| crystal | symmetry | system | method | remark | result | measured |
|---|---|---|---|---|---|---|
| MoNiSi | Cmcm | - | r2SCAN | - | bulk elastic modulus 267 GPa | - |
| Cs₂AgCuF₆ | Fm3̄m | - | r2SCAN | - | theoretical density 5.61 g/cm^3; atomization energy per atom 3.58 eV/atom | - |
| RbF | R3m | - | HSE06 | - | calculated direct gap E_g^dir 7.75 eV | RbF (Fm-3m): band gap 10.3 eV |
| ordered Sn₀.₅Ge₀.₅F₄ | Cmmm | - | r2SCAN+rVV10 | - | net magnetic moment μ 0.00 μ_B/atom | - |
| Re₃S₄Br | P1̄ | - | PBE | - | E_form -0.57 eV/atom | - |
| RbYbBr3 | Pnma | - | PBE | - | calculated direct gap E_g^dir 0.47 eV | - |
| AcICl₃ | P1̄ | - | r2SCAN+rVV10 | - | E_form -2.32 eV/atom | - |
| Ba2BC2N2(CN) | Cm | compare: mixture | PBE | - | bandgap (GGA-PBE) 1.51 eV | - |
| ThTi₂N₄ | P2/c | - | r2SCAN | - | E_form -1.71 eV/atom | - |
| Lu₂Ti₂O₅Se₂ | Cmmm | - | HSE06 | - | calculated E_g 1.45 eV | - |
| Na4CuP2 | R-3m | - | r2SCAN | - | E_form -0.38 eV/atom | - |
| Na₂ZrF₆ | P3̄1m | - | the Bethe-Salpeter equation (on r2SCAN's bands) | - | BSE binding energy of the lowest singlet exciton 3.874 eV; first bright exciton energy above S_1 530 meV; total oscillator strength density of the lowest-lying bright exciton 0.20 per nm³; oscillator strength of the first bright exciton along its strongest polarization direction 0.3 per nm³; exciton singlet–triplet splitting 303.4 meV | - |
| LiAuS | P4₂/ncm | - | PBE | - | volume per atom 19.2 Å3/atom | LiAuS (Fddd): volume 18.69 Å³/atom (153 K, diffraction) |
| ZnNi₄O₈ | C2/m | - | r2SCAN+U | - | theoretical density 5.31 g/cm^3; total density of states (TDOS) at E_F 0.251 per eV per atom | - |
| SrMnIrO6 | P312 | - | r2SCAN | - | E_form -1.80 eV/atom | - |
| LaNb₃O₆ | P6̄2m | - | r2SCAN | - | calculated direct gap E_g^dir 1.61 eV | - |
| Li₂AgB₂ | P3̄m1 | - | r2SCAN | - | volume per atom 11.8 Å3/atom | - |
| Rb3Sb7 | R3c | - | r2SCAN+rVV10 | - | E_form -0.33 eV/atom | - |
| Eu₂Rh₂Ge | Immm | - | PBE | - | net magnetic moment μ 2.71 μ_B/atom | - |
| Rh₂Ga | Cmmm | - | PBE | - | volume per atom 14.2 Å3/atom | - |
| Ag₄Mn₃O₈ | P4₁32 | - | r2SCAN+U | the magnetic order is undecided | net magnetic moment μ 0.60 μ_B/atom | - |
| NiFeO(AsO₄) | C2/c | transition: Néel | r2SCAN+U fit to orders, Monte Carlo | - | antiferromagnetic ordering temperature T_N by total-energy mapping 175 K | - |
| FeCrI₂F₂ | I4₁22 | - | r2SCAN+U | - | volume per atom 22.3 Å3/atom | - |
| Bi₂ZnO₆ | P4₂/mnm | - | r2SCAN+rVV10 | - | theoretical density 8.44 g/cm^3; decomposition energy ΔE_d (compound minus competing phases) 42 meV/atom; atomization energy per atom 3.77 eV/atom; total density of states (TDOS) at E_F 0.04 per eV per atom | - |
| K₄CaSb₂ | R3̄m | - | PBE | - | E_form -0.41 eV/atom | - |
| Ra₂SnBr₃Cl₃ | P31m | - | HSEsol | - | E_form -2.02 eV/atom | - |
| TlNbSe₂ | P6̄m2 | - | r2SCAN | - | net magnetic moment μ 0.00 μ_B/atom | - |
| CuBS₂ | I4̄2d | - | r2SCANh | - | volume per atom 14.1 Å3/atom | - |
| LaScSb | I4/mmm | - | r2SCAN+rVV10 | - | E_form -1.05 eV/atom | - |
| Eu₃Be₄Si₂As₂ | P3̄m1 | - | r2SCAN+rVV10 | - | E_form -0.61 eV/atom | - |
| FeN | Fm-3m | - | r2SCAN | - | E_form 0.08 eV/atom | - |
| (H₃O)CoBr₃ | R3c | transition: Néel | r2SCAN linear response, Monte Carlo | - | linear-response Néel temperature T_N 228 K | - |